First-principles data

LiNaO₂ [P4/mmm] by PBEsol => density of states within about 0.2 eV of the Fermi level 2.012 states/eV per atom, mean Fermi velocity 1.191 10⁵ m/s
Cs₄WSO₆ [P3] by r2SCAN (remark: doubtful: it includes the strain energy of another functional's geometry) => formation energy -1.89 eV/atom
2H delafossite copper indium oxide, biaxially strained by +0.8% in the (112̄0) plane by PBE => volume 14.4 Å³/atom; vs expt.: unstrained CuInO2 (R-3m): volume 13.60 Å³/atom (diffraction)
ScZn₂ [P6/mmm], pressurized to 3 GPa by AM05 => density of states within about 0.2 eV of the Fermi level 0.700 states/eV per atom, mean Fermi velocity 4.724 10⁵ m/s